First-principles data

According to SCAN, TlCl (Cmcm, orthorhombic) has a calculated electronic band gap of 2.79 eV. In the lab, TlCl (cubic, Pm-3m) shows a band gap of 3.2 eV. According to PBEsol+D3, GaAl₃N₄ (P-43m, cubic) (external pressure of 16 GPa) has a volume of 9.9 Å3/atom. At the DFT (LDA) level, full-Heusler Co₂FeAl shows an electronic DOS in a window of about ±0.2 eV centered on the Fermi energy of 0.375 states/eV per atom, an average v_F of 4.790 10⁵ m/s, a degree of spin polarisation around E_F of 21.36 % and a largest local spin magnetic moment μ_spin of 2.628 μ_B. When CoFe0.5Al0.5 (Pm-3m) is measured, the ordered moment is 2.68 μB (film, 10 nm, for Fe, 300 K, XMCD sum rules). At the GFN1-xTB (tight binding) level, Nb2Se3 (P21/m) shows an electronic DOS in a window of about ±0.2 eV centered on the Fermi energy of 0.939 states/eV per atom. At the DFT-PBEsol level, Pb₂Cd₃ZnSe₆ (P4/mmm, tetragonal) (external pressure of 2 GPa) shows a volume of 23.1 Å3/atom. According to optB88-vdW, WMoSe₂Te₂ (P3m1, trigonal) ((0001) plane strained biaxially by +2%) has a calculated electronic band gap of 0.31 eV. According to HSE06@PBE, K₄ZnP₂ (C222₁, orthorhombic) (+4.5% biaxial (001) strain at constant perpendicular cell length) has a calculated minimum direct energy gap of 1.518 eV. According to DFT (LDA), Cu2BiGaO4 (P-3m1) has a hole effective mass (harmonic mean over directions) of 1.790 mₑ. According to CHGNet 0.3.0 (machine-learned potential), Fe₅Co₄Pd (P4/mmm, tetragonal) ((001) plane strained biaxially by +1%) has a strain-induced change in total energy of 0.362 meV per atom and a mean biaxial stress (tension positive) of 0.415 GPa. According to MACE-MPA-0 (machine-learned potential), ZrFeH₂ (Cmcm, orthorhombic) has a volume of 9.0 Å3/atom. At the WC level, NiSi (Pmmn, orthorhombic) shows an electronic DOS in a window of about ±0.2 eV centered on the Fermi energy of 0.276 states/eV per atom and an average v_F of 5.832 10⁵ m/s. At the HSE06@PBE level, NaCl-type MgSe shows a calculated minimum direct energy gap of 3.545 eV. Experiment gives MgSe (zinc blende, F-43m) a band gap of 4.05 eV (300 K). According to BLYP, ScN (P6₃/mmc, hexagonal) (remark: without LO-TO splitting) has a highest phonon wavenumber at q = 0 (without LO–TO splitting) of 492 cm^-1. In the lab, ScN (Fm-3m) shows a highest zone-centre phonon of 340.7 cm⁻¹ (film, spectroscopic ellipsometry). At the DFT-PBEsol level, a sheet of Re3Te2Se2Br (+1% biaxial strain in its plane) shows a strain-induced change in total energy of 1.638 meV per atom and a mean normal membrane stress (tension positive) of 0.877 N/m. According to DFT-PBEsol, AgCu₃O₂ (R-3m, rhombohedral) (external pressure of 16 GPa) has a calculated minimum direct energy gap of 0.841 eV. At the DFT (LDA) level, Li₂PbO₂ (P2₁2₁2₁, orthorhombic) shows a calculated minimum direct energy gap of 1.946 eV.